crystal	space group	case	observed	functional	remark	calculated smallest direct gap [eV]
alpha-PbO2-type SnO2	Pbcn	-	SnO2 (Pbcn): band gap 3.74 eV (film, optical transmission)	GGA-PBE	-	0.963
SnGeSeTe	No. 8	-	-	rSCAN	doubtful: the gap is so narrow that the bands may be crossed or inverted	0.154
2H-SnS2	-	(0001) in-plane biaxial strain of -1.6%	unstrained SnS2 (CdI2 type (C6), P-3m1): smallest direct gap 2.88 eV (direct transition, optical absorption)	GW (G0W0@PBE)	-	2.782
TiHfO4	Cmmm	-1.6% biaxial strain in the (001) plane	-	GGA-PBEsol	-	2.319